Computed values

GGA-PBE predicts that hexagonal La2O3 in P-3m1 (+2% uniaxial strain along [0001]) (remark: without LO-TO splitting) has a highest-frequency Γ mode without LO–TO splitting of 420 cm⁻¹. In the lab, unstrained La2O3 (P-3m1) shows a highest zone-centre phonon of 408 cm⁻¹ (single crystal, Raman spectroscopy).